Simulation summary

When Au<sub>4</sub>SnSb in C2/m is calculated with r2SCAN, the plasma energy is 7.74 eV, the √⟨v_F²⟩ is 11.4 ×10⁵ m/s, the ρ<sub>0</sub> × λ is 9.71 ×10⁻¹⁶ Ω m², the minimum plasma frequency is 7.09 eV, the maximum plasma energy ħω_p is 8.07 eV and the ρλ product along the best axis is 9.04 ×10⁻¹⁶ Ω m².

When Sr4YTi5O15 in C2/m is calculated with r²SCAN+U, the plasma energy is 2.02 eV, the √⟨v_F²⟩ is 3.44 ×10⁵ m/s, the ρ<sub>0</sub> × λ is 43.8 ×10⁻¹⁶ Ω m², the minimum plasma frequency is 1.89 eV, the maximum plasma energy ħω_p is 2.10 eV and the ρλ product along the best axis is 40.6 ×10⁻¹⁶ Ω m².

When LaYNiIr in Amm2 is calculated with r2SCAN, the plasma energy is 4.00 eV, the √⟨v_F²⟩ is 4.81 ×10⁵ m/s, the ρ<sub>0</sub> × λ is 15.3 ×10⁻¹⁶ Ω m², the minimum plasma frequency is 3.75 eV, the maximum plasma energy ħω_p is 4.16 eV and the ρλ product along the best axis is 13.6 ×10⁻¹⁶ Ω m².

We ran r2SCAN on Y<sub>6</sub>NiSe<sub>3</sub>S<sub>2</sub> in C2/m and found that its plasma energy is 1.73 eV, its √⟨v_F²⟩ is 3.01 ×10⁵ m/s, its ρ<sub>0</sub> × λ is 52.0 ×10⁻¹⁶ Ω m², its minimum plasma frequency is 1.60 eV, its maximum plasma energy ħω_p is 1.94 eV and its ρλ product along the best axis is 41.1 ×10⁻¹⁶ Ω m².

We ran r2SCAN on YNiRh4Ga2 in P4/mmm and found that its plasma energy is 1.67 eV, its √⟨v_F²⟩ is 2.65 ×10⁵ m/s, its ρ<sub>0</sub> × λ is 52.7 ×10⁻¹⁶ Ω m², its minimum plasma frequency is 1.63 eV, its maximum plasma energy ħω_p is 1.75 eV and its ρλ product along the best axis is 50.5 ×10⁻¹⁶ Ω m².

We ran r2SCAN on Y6SbAs2P3 in C2/m and found that its plasma energy is 1.74 eV, its √⟨v_F²⟩ is 5.50 ×10⁵ m/s, its ρ<sub>0</sub> × λ is 93.3 ×10⁻¹⁶ Ω m², its minimum plasma frequency is 1.64 eV, its maximum plasma energy ħω_p is 1.87 eV and its ρλ product along the best axis is 77.8 ×10⁻¹⁶ Ω m².

When Ca<sub>2</sub>Y<sub>3</sub>Pt<sub>4</sub> in P2<sub>1</sub>/c is calculated with r2SCAN, the plasma energy is 2.40 eV, the √⟨v_F²⟩ is 3.12 ×10⁵ m/s, the ρ<sub>0</sub> × λ is 29.0 ×10⁻¹⁶ Ω m², the minimum plasma frequency is 2.04 eV, the maximum plasma energy ħω_p is 2.57 eV and the ρλ product along the best axis is 24.8 ×10⁻¹⁶ Ω m².

We ran r2SCAN on Sc8Co2Al in C2/m and found that its plasma energy is 1.58 eV, its √⟨v_F²⟩ is 1.56 ×10⁵ m/s, its ρ<sub>0</sub> × λ is 34.7 ×10⁻¹⁶ Ω m², its minimum plasma frequency is 1.02 eV, its maximum plasma energy ħω_p is 1.94 eV and its ρλ product along the best axis is 23.9 ×10⁻¹⁶ Ω m².

We ran r²SCAN+rVV10 on Ba<sub>5</sub>LaTe<sub>6</sub> in C2/m and found that its plasma energy is 2.17 eV, its √⟨v_F²⟩ is 5.23 ×10⁵ m/s, its ρ<sub>0</sub> × λ is 56.1 ×10⁻¹⁶ Ω m², its minimum plasma frequency is 2.06 eV, its maximum plasma energy ħω_p is 2.37 eV and its ρλ product along the best axis is 47.4 ×10⁻¹⁶ Ω m².

When Co<sub>2</sub>Rh<sub>9</sub>Ir in P4/mmm is calculated with r2SCAN, the plasma energy is 4.58 eV, the √⟨v_F²⟩ is 3.43 ×10⁵ m/s, the ρ<sub>0</sub> × λ is 8.84 ×10⁻¹⁶ Ω m², the minimum plasma frequency is 3.18 eV, the maximum plasma energy ħω_p is 5.15 eV and the ρλ product along the best axis is 7.21 ×10⁻¹⁶ Ω m².

We ran r2SCAN on hcp Ir in P6<sub>3</sub>/mmc and found that its plasma energy is 9.34 eV, its √⟨v_F²⟩ is 6.58 ×10⁵ m/s, its ρ<sub>0</sub> × λ is 3.92 ×10⁻¹⁶ Ω m², its minimum plasma frequency is 8.78 eV, its maximum plasma energy ħω_p is 10.38 eV and its ρλ product along the best axis is 2.85 ×10⁻¹⁶ Ω m². In the lab, Ir (Fm-3m) shows a product of resistivity and mean free path of 3.8 10⁻¹⁶ Ω m² (film, 295 K, by Fuchs' model, Fuchs-Sondheimer fit of resistivity against thickness).

We ran r2SCAN on Ba<sub>3</sub>Pt<sub>4</sub>As<sub>4</sub> in Immm and found that its plasma energy is 3.27 eV, its √⟨v_F²⟩ is 5.29 ×10⁵ m/s, its ρ<sub>0</sub> × λ is 27.2 ×10⁻¹⁶ Ω m², its minimum plasma frequency is 2.10 eV, its maximum plasma energy ħω_p is 4.18 eV and its ρλ product along the best axis is 18.9 ×10⁻¹⁶ Ω m².

We ran r²SCAN+rVV10 on La<sub>3</sub>CBi in Cmmm and found that its plasma energy is 2.93 eV, its √⟨v_F²⟩ is 3.61 ×10⁵ m/s, its ρ<sub>0</sub> × λ is 22.2 ×10⁻¹⁶ Ω m², its minimum plasma frequency is 2.23 eV, its maximum plasma energy ħω_p is 3.25 eV and its ρλ product along the best axis is 18.5 ×10⁻¹⁶ Ω m².

When La2YMgC in P4/mmm is calculated with r2SCAN, the plasma energy is 2.78 eV, the √⟨v_F²⟩ is 3.08 ×10⁵ m/s, the ρ<sub>0</sub> × λ is 21.8 ×10⁻¹⁶ Ω m², the minimum plasma frequency is 2.62 eV, the maximum plasma energy ħω_p is 2.85 eV and the ρλ product along the best axis is 21.2 ×10⁻¹⁶ Ω m².

When La<sub>3</sub>Zn<sub>3</sub>Ga<sub>2</sub> in Cmcm is calculated with r2SCAN, the plasma energy is 2.38 eV, the √⟨v_F²⟩ is 2.91 ×10⁵ m/s, the ρ<sub>0</sub> × λ is 27.3 ×10⁻¹⁶ Ω m², the minimum plasma frequency is 2.18 eV, the maximum plasma energy ħω_p is 2.66 eV and the ρλ product along the best axis is 24.8 ×10⁻¹⁶ Ω m².

We ran r2SCAN on Mg<sub>8</sub>Ni<sub>2</sub>In in C2/m and found that its plasma energy is 4.90 eV, its √⟨v_F²⟩ is 7.00 ×10⁵ m/s, its ρ<sub>0</sub> × λ is 15.5 ×10⁻¹⁶ Ω m², its minimum plasma frequency is 4.39 eV, its maximum plasma energy ħω_p is 5.39 eV and its ρλ product along the best axis is 13.8 ×10⁻¹⁶ Ω m².

When AgPd<sub>6</sub>Se<sub>8</sub> in R-3 is calculated with r2SCAN, the plasma energy is 2.16 eV, the √⟨v_F²⟩ is 2.75 ×10⁵ m/s, the ρ<sub>0</sub> × λ is 31.3 ×10⁻¹⁶ Ω m², the minimum plasma frequency is 2.05 eV, the maximum plasma energy ħω_p is 2.22 eV and the ρλ product along the best axis is 30.2 ×10⁻¹⁶ Ω m².

We ran r2SCAN on CrFe<sub>5</sub> in C2/m and found that its plasma energy is 4.35 eV, its √⟨v_F²⟩ is 3.99 ×10⁵ m/s, its ρ<sub>0</sub> × λ is 11.4 ×10⁻¹⁶ Ω m², its minimum plasma frequency is 3.89 eV, its maximum plasma energy ħω_p is 4.67 eV and its ρλ product along the best axis is 10.1 ×10⁻¹⁶ Ω m².

We ran r2SCAN on CuAgGa in C2/m and found that its plasma energy is 7.11 eV, its √⟨v_F²⟩ is 10.9 ×10⁵ m/s, its ρ<sub>0</sub> × λ is 11.0 ×10⁻¹⁶ Ω m², its minimum plasma frequency is 6.47 eV, its maximum plasma energy ħω_p is 8.15 eV and its ρλ product along the best axis is 8.69 ×10⁻¹⁶ Ω m².

When MgZnAl14 in Amm2 is calculated with r2SCAN, the plasma energy is 8.91 eV, the √⟨v_F²⟩ is 11.5 ×10⁵ m/s, the ρ<sub>0</sub> × λ is 7.63 ×10⁻¹⁶ Ω m², the minimum plasma frequency is 8.52 eV, the maximum plasma energy ħω_p is 9.46 eV and the ρλ product along the best axis is 7.10 ×10⁻¹⁶ Ω m².

When Y<sub>10</sub>Mg<sub>3</sub>Ni in P6<sub>3</sub>/mmc is calculated with r2SCAN, the plasma energy is 1.42 eV, the √⟨v_F²⟩ is 1.44 ×10⁵ m/s, the ρ<sub>0</sub> × λ is 39.5 ×10⁻¹⁶ Ω m², the minimum plasma frequency is 1.40 eV, the maximum plasma energy ħω_p is 1.43 eV and the ρλ product along the best axis is 38.5 ×10⁻¹⁶ Ω m².

When La4NiFe3O12 in P-1 is calculated with r²SCAN+U, the plasma energy is 0.95 eV, the √⟨v_F²⟩ is 2.38 ×10⁵ m/s, the ρ<sub>0</sub> × λ is 150 ×10⁻¹⁶ Ω m², the minimum plasma frequency is 0.85 eV, the maximum plasma energy ħω_p is 1.05 eV and the ρλ product along the best axis is 141 ×10⁻¹⁶ Ω m².

When Pd4In in C2/m is calculated with r2SCAN, the plasma energy is 4.69 eV, the √⟨v_F²⟩ is 6.34 ×10⁵ m/s, the ρ<sub>0</sub> × λ is 15.2 ×10⁻¹⁶ Ω m², the minimum plasma frequency is 4.07 eV, the maximum plasma energy ħω_p is 5.39 eV and the ρλ product along the best axis is 11.7 ×10⁻¹⁶ Ω m².

We ran r2SCAN on TaMo<sub>2</sub>B<sub>2</sub> in P4/mbm and found that its plasma energy is 5.04 eV, its √⟨v_F²⟩ is 4.83 ×10⁵ m/s, its ρ<sub>0</sub> × λ is 10.4 ×10⁻¹⁶ Ω m², its minimum plasma frequency is 4.55 eV, its maximum plasma energy ħω_p is 5.27 eV and its ρλ product along the best axis is 10.3 ×10⁻¹⁶ Ω m².

When BaFe<sub>2</sub>C<sub>2</sub> in I4/mmm is calculated with r2SCAN, the plasma energy is 2.00 eV, the √⟨v_F²⟩ is 2.23 ×10⁵ m/s, the ρ<sub>0</sub> × λ is 30.2 ×10⁻¹⁶ Ω m², the minimum plasma frequency is 1.71 eV, the maximum plasma energy ħω_p is 2.12 eV and the ρλ product along the best axis is 26.5 ×10⁻¹⁶ Ω m².

We ran r2SCAN on Pt<sub>9</sub>Si<sub>2</sub>Sb in P4/mmm and found that its plasma energy is 2.71 eV, its √⟨v_F²⟩ is 2.90 ×10⁵ m/s, its ρ<sub>0</sub> × λ is 22.6 ×10⁻¹⁶ Ω m², its minimum plasma frequency is 2.18 eV, its maximum plasma energy ħω_p is 2.93 eV and its ρλ product along the best axis is 19.4 ×10⁻¹⁶ Ω m².

When Zr<sub>2</sub>Ni<sub>3</sub> in Fdd2 is calculated with r2SCAN, the plasma energy is 2.24 eV, the √⟨v_F²⟩ is 2.16 ×10⁵ m/s, the ρ<sub>0</sub> × λ is 22.6 ×10⁻¹⁶ Ω m², the minimum plasma frequency is 1.89 eV, the maximum plasma energy ħω_p is 2.42 eV and the ρλ product along the best axis is 19.3 ×10⁻¹⁶ Ω m².

We ran r2SCAN on Sc<sub>2</sub>Pd<sub>4</sub>GaSi in Amm2 and found that its plasma energy is 3.43 eV, its √⟨v_F²⟩ is 4.71 ×10⁵ m/s, its ρ<sub>0</sub> × λ is 21.0 ×10⁻¹⁶ Ω m², its minimum plasma frequency is 2.39 eV, its maximum plasma energy ħω_p is 4.61 eV and its ρλ product along the best axis is 12.2 ×10⁻¹⁶ Ω m².

We ran r2SCAN on ZrMoN in P4/nmm and found that its plasma energy is 4.99 eV, its √⟨v_F²⟩ is 5.75 ×10⁵ m/s, its ρ<sub>0</sub> × λ is 12.5 ×10⁻¹⁶ Ω m², its minimum plasma frequency is 4.69 eV, its maximum plasma energy ħω_p is 5.14 eV and its ρλ product along the best axis is 12.2 ×10⁻¹⁶ Ω m².

We ran r2SCAN on Ca<sub>2</sub>MgAg<sub>5</sub> in I4/mmm and found that its plasma energy is 5.70 eV, its √⟨v_F²⟩ is 8.91 ×10⁵ m/s, its ρ<sub>0</sub> × λ is 14.1 ×10⁻¹⁶ Ω m², its minimum plasma frequency is 5.58 eV, its maximum plasma energy ħω_p is 5.93 eV and its ρλ product along the best axis is 13.2 ×10⁻¹⁶ Ω m².

We ran r2SCAN on ScAgGa in C2/m and found that its plasma energy is 4.12 eV, its √⟨v_F²⟩ is 5.23 ×10⁵ m/s, its ρ<sub>0</sub> × λ is 15.8 ×10⁻¹⁶ Ω m², its minimum plasma frequency is 3.56 eV, its maximum plasma energy ħω_p is 4.49 eV and its ρλ product along the best axis is 12.4 ×10⁻¹⁶ Ω m².

When CaCuAu in C2/m is calculated with r2SCAN, the plasma energy is 4.89 eV, the √⟨v_F²⟩ is 7.58 ×10⁵ m/s, the ρ<sub>0</sub> × λ is 16.2 ×10⁻¹⁶ Ω m², the minimum plasma frequency is 4.38 eV, the maximum plasma energy ħω_p is 5.38 eV and the ρλ product along the best axis is 13.4 ×10⁻¹⁶ Ω m².